AuCu2AsSe4 in P-42m / PET-OMAD-S (machine-learned potential) / heat of formation 0.03 eV per atom
WRu2Ni in P4/mmm / HSE06 / average volume per atom 13.1 A^3/atom
Sr4In2Zn6Sn3Ge5 in Fmm2 / HISS / calculated VBM–CBM gap 0.00 eV
Sn2SiGe2 in R3m / LDA (remark: doubtful: it includes the strain energy of another functional's geometry) / heat of formation 0.11 eV per atom
TiHf2TaO8 in C222 / PBEsol+DMFT (remark: not the ground state) / largest paramagnetic-state d-shell local moment at long times 0.938 μB / largest instantaneous d-electron local moment 1.325 μB
Ba2ScFeO6 in P4/mmm, spin-parallel state / BLYP / maximum atom-resolved spin moment 2.618 μB
Sb2S2Se in R3m / GW (G₀W₀@r2SCAN) / calculated VBM–CBM gap 0.51 eV; vs observed: Sb2S2Se (alloy, Pnma): band gap 1.42 eV (film, optical transmission)
PdB2F8 in C2/m / HSE12s (remark: doubtful: a missing or small moment may come from starting with too little spin, or none) / calculated VBM–CBM gap 3.28 eV
CaSnI4 in C2/m / r2SCAN+rVV10 / calculated direct gap Eg,dir 2.545 eV
BeCdHgSe3 in P3m1 / PBEsol / Hill shear modulus 17.97 GPa / E_Hill 48.67 GPa / c11 73.82 GPa / c12 40.59 GPa / c13 42.25 GPa
Pt5Zn3 in R-3m / r2SCAN (remark: doubtful) / density of states within about 0.2 eV of the Fermi energy 0.414 states/eV per atom
Ruddlesden–Popper Sr3V2O7 in I4/mmm / r2SCAN / unit-cell edge length a 3.851 Å / lattice parameter c 20.15 Å / crystallographic density Dx 5.299 g/cm3 / nearest-neighbor distance averaged over all atoms 2.090 Å / smallest first-neighbour distance of strontium 2.502 Å / longest Sr bond length in the first coordination shell 2.728 Å; vs observed: a = 3.839, c = 20.25 Å (tetragonal, polycrystal, powder X-ray diffraction)